Simulation summary

compound; symmetry; case; theory; remark; result; lab value
PdTe₂; P3̄m1; P = 4 GPa; LAK; -; "density of states within about 0.2 eV of the Fermi level 0.473 states/eV per atom; mean Fermi velocity 6.943 10⁵ m/s"; -
CrNbTe4; -; sheet; HSE03; -; largest spin moment on one atom 3.229 μB; -
PbF₄; I4/mmm; P = 4 GPa; MACE-MPA-0+D3(BJ) (machine-learned potential); -; volume 14 Å³ per atom; PbF4 (I4/mmm) at ambient pressure: volume 14.48 Å³/atom (diffraction)
CdZnS₂; P6₃mc; -; PBEsol; -; mean electron mass 0.14 electron masses; -
alpha-LiAlO2; R-3m; -0.5% biaxial strain in the (0001) plane; rigid-ion Morse (force field); without LO-TO splitting; top optical phonon 854 cm⁻¹; -
MnPtTe2; P-3m1; -; LDA (VWN); -; "density of states within about 0.4 eV of the Fermi level 0.703 states/eV per atom; largest spin moment on one atom 3.507 μB"; -
Al₈P₃As₅; Pm; -2.4% strain applied along the [001] axis; PBEsol; doubtful; "mean electronic relative permittivity 9.034; long-wavelength refractive index (mean over directions) 3.006"; -
BN; -; nanosheet; PBEsol+D3; -; ionization potential 5.9 eV; -
CdSeMoO₆; -; nanosheet; HSE06@PBE; -; ionization potential 9.7 eV; -
cubic AlP; -; +2.4% strain applied along the [110] axis; HSE06@PBE; -; theoretical band gap 2.2 eV; unstrained AlP (F-43m): band gap 2.45 eV (300 K)
In₃SbS₃; R3c; -; PBEsol; -; volume 25 Å³ per atom; -
SrSnS₃; Amm2; -; revPBE; -; volume 26 Å³ per atom; -
Ru₂Ge; P6₃/mmc; P = 4.5 GPa; r2SCAN; -; volume 14 Å³ per atom; -
CdO; F4̄3m; (110) in-plane biaxial strain of +1%; PBEsol; -; "density 6.489 g/cm³; mean distance to the nearest neighbour 2.201 Å; shortest distance from O to its first shell of neighbours 2.201 Å; longest distance from O to its first shell of neighbours 2.203 Å; strain normal to the (110) plane -1.319 %"; unstrained CdO (rock-salt, Fm-3m): density 8.15 g/cm³
MgMn₅O₈; C2; -; PBE+U; -; largest spin moment on one atom 4.550 μB; -
CdGa₂PbO₆; P3̄m1; -; PBE+D3(BJ); -; energy of formation -1.3 eV per atom; -
BiSbSeTe₂; -; nanosheet; optB86b-vdW; doubtful; ionization potential 5.4 eV; -
CdHgSeTe; P3m1; -; PBE; -; "shear modulus (Hill average) 13.02 GPa; Young's modulus (Hill average) 35.07 GPa; elastic constant C11 57.15 GPa; elastic constant C12 32.44 GPa; elastic constant C13 24.92 GPa; elastic constant C33 65.42 GPa"; -
double perovskite Ba₂ScNbO₆; -; -; MACE-MPA-0 (machine-learned potential); -; volume 14 Å³ per atom; -
CoNiSi₂; Pmn2₁; -; PBE; -; density of states within about 0.2 eV of the Fermi level 0.356 states/eV per atom; -
YB₂C₂; P4/mbm; -; PBE; -; energy of formation -0.5 eV per atom; -
willemite-II Si₃N₄; I4̄3d; (110) in-plane biaxial strain of -4.5%; GLLB-SC; doubtful; hole mass (harmonic mean over directions) 1.298 m_e; -
FePt₃Ni₂; P2/m; -; PBEsol; -; net moment 0.9 μB per atom; -
HfSnS2Se2; P3m1; -2.25% uniaxial strain along [11-20], other dimensions held; r2SCAN+D3(BJ); -; lowest optical phonon at the zone centre (negative if imaginary) 19.52 cm⁻¹; -
AgVTe₂; R3̄m; -; PBEsol; not the ground state; net moment 0.5 μB per atom; -
Ti2SSe2Te; P3m1; -; rVV10; -; energy of formation -0.9 eV per atom; -
WMoTe₄; -; nanosheet; PET-MAD-S 1.6 (machine-learned potential); -; mean in-plane Young's modulus of the sheet 75.96 N/m; -
LiCrC₂O₆; R32; -; LDA; -; largest spin moment on one atom 2.854 μB; -
Mg₂Cd₂Se₃Te; P3m1; biaxially strained by +3.6% in the (0001) plane, cell otherwise fixed; SevenNet-0+D3(BJ) (machine-learned potential); -; lowest optical phonon at the zone centre (negative if imaginary) 30.63 cm⁻¹; -
BiPSe4; Cmcm; -; PBE+D3; -; volume 30 Å³ per atom; -
Cs₂BaTiS₄; P3̄m1; -; RPBE; -; "density of states within about 0.2 eV of the Fermi level 0.759 states/eV per atom; spin polarisation near the Fermi level 28.63 %; largest spin moment on one atom 0.764 μB"; -
Cr₂NbC₃; P3̄m1; -; SevenNet-0 (machine-learned potential); -; "shear modulus (Hill average) 77.94 GPa; Young's modulus (Hill average) 215.5 GPa; elastic constant C11 444.7 GPa; elastic constant C12 308.2 GPa; elastic constant C13 246.9 GPa; elastic constant C33 329.7 GPa"; -